First-principles data

Task: estimate the revPBE result for D022 VAl$_{3}$ (I4/mmm).
Answer: a 3.789 angstrom and cell length c 8.352 angstrom
Experimentally, it has a = 3.78, c = 8.321 Å (diffraction).

Task: estimate the revPBE+D3 result for Magnéli phase Ti$_{4}$O$_{7}$.
Answer: a 5.565 angstrom, lattice parameter b 6.880 angstrom, cell length c 7.107 angstrom, lattice angle α 64.39 degrees, angle between the a and c axes 71.45 degrees and lattice angle γ 75.36 degrees
Experiment gives Ti4O7 (P-1) a = 5.593 Å (X-ray diffraction, on the paper's own axes).

Task: estimate the BEEF-vdW, with its ensemble's spread result for cubic TiBr$_{4}$.
Answer: formation enthalpy -1.27 eV atom⁻¹
As measured, it has a formation enthalpy of -616.7 kJ/mol (298 K).

Task: estimate the vdW-DF2 result for C-type Sc$_{2}$O$_{3}$.
Answer: shear modulus (isotropic average) 78.6 GPa, isotropic modulus of elasticity E 203 GPa, aggregate Poisson's ratio 0.289, second-order elastic constant C$_{11}$ 256 GPa, second-order elastic constant C$_{12}$ 111 GPa and second-order elastic constant C$_{13}$ 111 GPa
Experiment gives Sc2O3 (Ia-3) a shear modulus of 90.52 GPa (sonic resonance), a Young's modulus of 228 GPa (polycrystal, 99.8% dense, ultrasonic pulse-echo) and a Poisson's ratio of 0.288 (polycrystal, 99.8% dense, ultrasonic pulse-echo).

Task: estimate the PBE0 result for SnF4 (I4/mmm).
Answer: formation enthalpy -2.48 eV atom⁻¹
In experiments on it, the formation enthalpy is -1188 kJ/mol, or -2.463 eV/atom (298.15 K).

Task: estimate the DFT (r2SCAN) result for pyrite-type PtSb$_{2}$.
Answer: second-order elastic constant C$_{33}$ 245 GPa, second-order elastic constant C$_{44}$ 57.5 GPa and second-order elastic constant C$_{66}$ 57.5 GPa
Experiment gives it a C44 of 59 GPa (pyrite, single crystal, 298 K, ultrasonic pulse-echo).

Q: What does vdW-DF-cx give for perovskite SmScO$_{3}$?
A: The second-order elastic constant C$_{33}$ is 287 GPa, the second-order elastic constant C$_{44}$ is 85.5 GPa and the second-order elastic constant C$_{66}$ is 106 GPa.

Task: estimate the r²SCAN+rVV10 result for pyrochlore La2Hf2O7 (Fd-3m).
Answer: maximum phonon frequency at Γ with the non-analytical term correction 762 cm^-1

Task: estimate the HSE06+D3 result for Sc3CrO6 (R-3) (remark: without LO-TO splitting).
Answer: highest-frequency Γ mode without LO–TO splitting 728 cm^-1

Task: estimate the HSE06 with spin-orbit coupling result for monoclinic Cu$_{2}$GeS$_{3}$ (based on the r2SCAN crystal structure).
Answer: calculated smallest direct gap 1.19 eV
Measurements on it find a band gap of 1.65 eV (powder, 295 K, quantum-efficiency edge).

Q: What does vdW-DF2 give for Pb2NbO2(SeO3)2Cl (P21)?
A: The volume per atom is 17.9 Å3/atom.
Experiment gives it a volume of 16.40 Å³/atom (293 K, diffraction).

Q: What does r²SCAN+D4 give for KSb (P21/c)?
A: The a is 7.182 angstrom, the lattice parameter b is 6.958 angstrom, the cell length c is 13.400 angstrom and the angle between the a and c axes is 115.02 degrees.
Experimentally, it has a = 7.156, b = 6.917, c = 13.355 Å (diffraction, on the paper's own axes).